Al1 Na1 P2 Se6 (space group C2, #5), nanosheet, 1-layer-thick film | r2SCAN+D3(BJ) | ionization potential 6.43 eV
ZrSSe (space group P3m1) | HSE06+D3(BJ) | calculated widest gap near the Fermi level 0.814 eV | calculated gap between filled and empty levels 0.814 eV [experiment: ZrSSe (alloy, P-3m1): band gap 1.32 eV (optical absorption)]